Calculated properties

Task: estimate the PBE result for FePtPdNi (#47) (pressure: 16 GPa).
Answer: maximum first-shell bond length around nickel 2.667 angstrom and volume change -6.747 %

Task: estimate the PBE result for Ga4AlAs5 (#119).
Answer: formation energy from the elements -0.38 eV/atom

Task: estimate the PBEsol result for MgZnTe2 (#115).
Answer: calculated minimum direct band gap 1.526 eV

Task: estimate the PET-MAD-S 1.6 (machine-learned potential) result for Cs2CuBiF6 (#123).
Answer: Hill shear modulus 20.70 GPa, Hill-averaged Young's modulus 52.17 GPa, C11 116.4 GPa, C12 30.82 GPa, C13 21.81 GPa and C33 27.50 GPa

Measurements on Fe0.5Co0.5 (Pm-3m) at ambient pressure find a saturation moment per atom of 2.42 μB (magnetization).
Task: estimate the PBEsol result for B2 CoFe (#221) (pressure: 12 GPa).
Answer: total magnetic moment per atom 2.19 μB/atom

Q: What does LDA give for zirconium germanate (#31) (biaxially strained by +3% in the (100) plane)?
A: The calculated minimum direct band gap is 1.629 eV.

Q: What does LDA give for In3AlN4 (#6) (+1% axial strain in the [100] direction)?
A: The reciprocal of the direction-averaged inverse hole effective mass is 0.158 m₀.

Task: estimate the r2SCAN result for V2CO (#166).
Answer: electronic DOS g(EF) 0.485 states/eV per atom and mean carrier speed at the Fermi energy 4.328 10⁵ m/s

Q: What does PET-OMAD-S (machine-learned potential) give for In5GaN6 (#8)?
A: The formation energy from the elements is -0.09 eV/atom.

Q: What does PBE give for Sc2TaNbN4 (#156)?
A: The mean atomic volume is 11.0 A^3/atom.

Task: estimate the HSE06@PBE result for Y2O2Se (P-3m1) (+2% uniaxial strain along [0001], other dimensions held).
Answer: calculated minimum direct band gap 3.189 eV

Experimentally, MgTiO3 (R-3) at ambient pressure has a density of 3.85 g/cm³.
Task: estimate the LDA result for magnesium titanate (#99) (pressure: 15 GPa).
Answer: lattice parameter along the a axis 3.609 angstrom, c-axis length 3.966 angstrom, mass density 3.864 g/cm³, mean nearest-neighbour (NN) spacing 1.845 angstrom, minimum distance from Ti to its nearest neighbors 1.726 angstrom and maximum first-shell bond length around titanium 1.726 angstrom

Task: estimate the PBEsol result for Mo6PbSe4S4 (#2) (remark: doubtful: the average over energy may be far from the value at the Fermi level itself, and can even change the other way).
Answer: average DOS within approximately ±0.4 eV of the Fermi level 0.464 states/eV per atom

Experimentally, GaN (P63mc) has a bulk modulus of 210 GPa (wurtzite, 300 K, adiabatic, from the measured elastic constants).
Q: What does PBE give for alpha-gallium nitride?
A: The bulk modulus K is 168 GPa.

Task: estimate the GFN1-xTB (tight binding) result for zinc-blende SiGe (#216) (biaxially strained by -1.5% in the (001) plane).
Answer: calculated minimum direct band gap 1.832 eV

Task: estimate the LDA result for LiCrS2 (#164).
Answer: total magnetic moment per atom 0.75 μB/atom